Simulation summary

| Formula | Symmetry | Case | measured | Functional | Remark | Theoretical smallest direct gap [eV] |
|---|---|---|---|---|---|---|
| Mg2SrH6(11-20) slab | P-31m | 10.2 Å slab | - | TASK | doubtful: the cells may differ in a second way, such as a distortion that only some of them made, so their differences needn't come from the stated change | 4.814 |
| SnRa2(111) slab | Fm-3m | 4.9 Å slab | - | HSEsol | - | 0.854 |
| Cu2GeSe3 (copper germanium selenide) | Cmc2_1 | (100) face, 17.5 Å slab | bulk Cu2GeSe3 (Imm2): band gap 0.78 eV | PBEsol | - | 0.235 |
| SnBa2Te3(11-20) slab | P-3m1 | 4.8 Å slab | - | HISS+SOC | - | 2.379 |
| ZrCu2S3 | P2_1/m | free-standing 2D crystal, 1 ML | - | HSE06+D3 | - | 1.637 |
| As2SSe2 | R-3m | free-standing 2D crystal, N = 3 layers | - | PBEsol+D3(BJ) | - | 0.377 |
| CaKBrI2(010) slab | P2_1/m | 9.2 Å slab | - | HSE06 | - | 4.834 |
| Al2Ga2P3As(11-20) slab | P3m1 | 9.7 Å slab | - | TASK | - | 2.626 |
| SnZrHfS6 | R3 | - | - | HSE12 | - | 2.242 |
| CoPSe (cobalt phosphoselenide) | Pbca | (001) face, 5.5 Å slab | - | HSE06 | - | 0.784 |
| CsBr (cesium bromide) | P6_3/mmc | - | CsBr (Pm-3m): band gap 7.3 eV | HSE06 | - | 5.075 |
| SnI2O6F2 | P2_1 | free-standing 2D crystal, 1 ML | bulk SnI2O6F2 (P21): band gap 4.08 eV | r2SCAN+D3(BJ) | - | 4.192 |